Cs4PtI2 (Cmmm, No. 65) by PBE => density 3.48 g/cm³, cohesive energy E_c 2.48 eV per atom
USeS (P-62m, No. 189) by r²SCAN => formation energy per atom -1.7 eV per atom
Cs3Li3As2 (R-3m, No. 166) by r²SCAN => density 3.45 g/cm³, formation energy with respect to competing phases 19 meV per atom, cohesive energy E_c 2.19 eV per atom
Na4TaO4Cl (C2/m, No. 12) by PBE => formation energy per atom -2.1 eV per atom
Cs2TlBiCl6 (Fm-3m, No. 225) by HSE06 => calculated E_gap 2.5 eV
SrFeO4 (I4_1/amd, No. 141) by r2SCAN+U => density 3.75 g/cm³, formation energy with respect to competing phases 217 meV per atom
Pr2Si4N7 (F-43m, No. 216) by PBE (remark: 4f moments left out) => net magnetization 0.0 μB per atom
Hf3O4NCl (P-3m1, No. 164) by PBE => net magnetization 0.0 μB per atom
ZrIn2 (I4_1/amd, No. 141) by r²SCAN => K_0 91 GPa
Er2AuCl7 (C2, No. 5) by HSE06 (remark: 4f levels left out) => calculated minimum vertical gap between the valence and conduction bands 4.90 eV
MnVO4 (Imma) by r2SCAN+U => density 4.46 g/cm³, formation energy with respect to competing phases 5 meV per atom
La4I9Br3 (P1, No. 1) by r2SCAN+rVV10 => density 5.40 g/cm³, formation energy with respect to competing phases 25 meV per atom, cohesive energy E_c 4.03 eV per atom
Sr2(PO4)F (I-42d, No. 122) by r²SCAN => average volume per atom 15 Å3/atom
Heusler Li2CaSn by r²SCAN => net magnetization 0.0 μB per atom
Ba2Pb2BiO8 (C2/m) by r2SCAN, from the Fermi surface => ⟨ω_p⟩ 1.32 eV
Na2Zn(SeO4)2·2H2O (P-1, No. 2) by r²SCAN => electronic contribution to the dielectric constant from r2SCAN 2.74
BaMo3Te3 (P63/m) by r2SCAN+rVV10 => net magnetization 0.0 μB per atom
Fe2WTe4 (I-42m, No. 121) by r²SCAN => average volume per atom 30 Å3/atom
Ca5Mn2O4(OH)8 (P-1, No. 2) by r2SCAN+U+rVV10 => formation energy per atom -2.1 eV per atom
La8CoO (P-3m1, No. 164) by r²SCAN => average volume per atom 32 Å3/atom
UPS (P4/nmm, No. 129) by PBEsol => calculated E_gap 0.0 eV [experimental value: band gap = 0 eV (metallic, no gap)]
PtSnTe (P2_13, No. 198) by PBE => net magnetization 0.0 μB per atom
Li2CaPo2 (P-3m1, No. 164) by PBE => calculated minimum vertical gap between the valence and conduction bands 1.81 eV
BaPb2Bi (I4/mmm, No. 139) by r²SCAN => formation energy per atom -0.5 eV per atom
MnCrCl6 (C2, No. 5) by r2SCAN+U => average volume per atom 24 Å3/atom
Os2Ir4Be4Si5 (Fmmm, No. 69) by r²SCAN => average volume per atom 12 Å3/atom
SrLu2ZnO5 (Immm, No. 71) by r²SCAN => formation energy per atom -3.1 eV per atom
Rb2Au2Ga (Cmcm, No. 63) by r²SCAN => formation energy per atom -0.2 eV per atom
AgPbBiFe2S6 (Imm2, No. 44) by r²SCAN => net magnetization 0.0 μB per atom
Sm3CSb (Pm-3m) by r²SCAN => average volume per atom 25 Å3/atom
BaMnAs2 (Imm2) by r²SCAN => density 5.51 g/cm³, formation energy with respect to competing phases 18 meV per atom, cohesive energy E_c 3.72 eV per atom
RbBa2Nb3O10 (Amm2, No. 38) by r2SCAN, of the electrons alone => refractive index (RI) 2.115, Δn 0.218